Computed values

We ran PBE+U on FeCoC2O6 (R-3) (-2.4% (0001) biaxial strain, out-of-plane dimension fixed) and found that its net magnetization is 0.7 μB/atom.
We ran HSE06@PBE on ordered In0.5Ga0.5Se (R3m) (-1% (0001) biaxial strain) and found that its calculated direct gap E_g,dir is 1.079 eV.
When Mo2PTe2 (R-3m) is calculated with r2SCAN+rVV10, the density of states within about 0.2 eV of the Fermi energy is 0.715 states/eV per atom, the degree of spin polarisation around E_F is 59.82 % and the largest local magnetic moment (spin contribution) is 0.590 Bohr magnetons.
Experimentally, unstrained CsGa7 (R-3m) has a volume of 22.97 Å³/atom (diffraction). When CsGa7 (R-3m) (uniaxial strain ∥ [1-100]: -4.5%) is calculated with DFT (PBEsol), the cell volume per atom is 23 Å3/atom.
We ran r2SCAN meta-GGA on rock-salt LiCl (Fm-3m) and found that its effective mass of electrons is 0.48 m₀.
We ran GFN1-xTB (tight binding) on HfSi4C5 (P3m1) and found that its cell volume per atom is 12 Å3/atom.
When Zr4SiO10 (R-3m) is calculated with DFT (PBEsol), the cell volume per atom is 10 Å3/atom.
We ran r2SCAN meta-GGA on NbSi3C2Ge2 (Cmm2) and found that its density of states within about 0.2 eV of the Fermi energy is 0.388 states/eV per atom.
When TaAl (P4/mmm) is calculated with DFT (PBEsol), the mean magnitude of the group velocity on the Fermi surface is 5.456 10⁵ m/s.
We ran DFT (PBEsol) on La2ScAlO6 (R-3) (-0.8% biaxial strain in the (0001) plane) and found that its unit cell dimension a is 5.512 Å, its unit-cell parameter c is 13.43 Å, its density ρ is 6.283 g cm⁻³, its mean NN distance is 2.015 Å, its smallest first-neighbour distance of oxygen is 1.902 Å and its maximum first-shell bond length around oxygen is 2.059 Å.
When ordered Hf0.25Ti0.75O2 (Cm) (-1% (100) biaxial strain) is calculated with PET-OMAD-S (machine-learned potential) (remark: doubtful), the E(ε) − E(0) is 1.664 meV per atom and the ⟨σ_∥⟩ (tension positive) is -2.116 GPa.
We ran PET-OMat-S (machine-learned potential) on CsCl-type MnHg (Pm-3m) and found that its B_0 is 81 GPa.
When Co2CrO5 (Cmcm) is calculated with PBE+U, the unit cell dimension a is 3.722 Å, the length of lattice vector b is 9.298 Å and the unit-cell parameter c is 9.458 Å.
We ran DFT (PBEsol) on PtNi5 (Pmmm) and found that its density of states within about 0.2 eV of the Fermi energy is 1.663 states/eV per atom, its degree of spin polarisation around E_F is -76.10 % and its largest local magnetic moment (spin contribution) is 0.742 Bohr magnetons.
We ran DFT (PBE) on a freestanding sheet of Zr3SeS5 and found that its ionisation energy is 6.2 eV.
We ran DFT (PBE) on Pt3Cd3Ga2 (Pmm2) (in the Pt3Zn3Ga2 lattice) and found that its mean NN distance is 2.663 Å and its Cd-site bond length averaged over the 12 nearest neighbours is 2.787 Å.
When Ga2AlAs3 (Imm2) is calculated with DFT (PBE), the formation energy from the elements is -0.4 eV/atom.
When Cs2MnTe2 (Ibam) is calculated with r2SCAN meta-GGA, the largest local magnetic moment (spin contribution) is 4.391 Bohr magnetons.
We ran MACE-MPA-0 (machine-learned potential) on TaAlN2 (P-3m1) and found that its B_0 is 267 GPa.
When ordered MgS0.5Se0.5 (P-4m2) is calculated with vdW-DF2 (remark: without LO-TO splitting), the top zone-centre optical mode is 331 cm⁻¹.
We ran DFT (PBE) on cubic CaMoO3 and found that its density of states within about 0.2 eV of the Fermi energy is 0.370 states/eV per atom, its Hill-averaged shear modulus G_H is 63.64 GPa, its modulus of elasticity (Hill average) is 171.4 GPa, its elastic constant C11 is 350.8 GPa, its elastic constant C12 is 104.5 GPa and its elastic constant C44 is 39.54 GPa.
When ordered Cd3As1.5Sb0.5 (R-3m) is calculated with DFT-LDA, the cell volume per atom is 26 Å3/atom.
When Co2AlBi (P21) (-1% uniaxial strain along [010]) is calculated with DFT (PBE), the maximum first-shell bond length around aluminum is 2.742 Å and the mean transverse strain ε_trans is 0.380 %.
When MoSTe (R3m) is calculated with TASK, the effective mass of electrons is 0.58 m₀.
We ran DFT (PBEsol) on Lu4ScGaAl2O12 (R3) and found that its unit cell dimension a is 5.318 Å, its unit-cell parameter c is 28.01 Å, its density ρ is 7.701 g cm⁻³, its mean NN distance is 1.999 Å, its smallest first-neighbour distance of oxygen is 1.937 Å and its maximum first-shell bond length around oxygen is 2.301 Å.
When ordered Sn0.125Si0.875 (Cm) (uniaxial strain ∥ [100]: +3%) is calculated with r2SCAN meta-GGA, the E(ε) − E(0) is 8.778 meV per atom and the applied uniaxial stress (σ > 0 for tension) is 4.324 GPa.
When Mn3VGeO7 (P63) is calculated with PBE+U, the largest local magnetic moment (spin contribution) is 4.610 Bohr magnetons.
We ran DFT (PBEsol) on praseodymium oxybromide (P4/nmm) and found that its largest local magnetic moment (spin contribution) is 1.887 Bohr magnetons.
When NiGeSe2 (P4mm) (on the lattice of PbGeSe2) is calculated with optB86b-vdW, the net magnetization is 0.3 μB/atom.
When La3Pt3As4 (I-43d) is calculated with DFT (PBEsol), the formation energy from the elements is -1.0 eV/atom.
In experiments on unstrained TiN (rock-salt (B1), Fm-3m), the band gap is 0 eV (a metal, no gap). When titanium nitride (P63/mmc) (uniaxial strain ∥ [11-20]: -1%) is calculated with BLYP, the calculated bandgap is 0.0 eV.
We ran r2SCAN+rVV10 on TaSi2C3 (P3m1) and found that its formation energy from the elements is 0.5 eV/atom.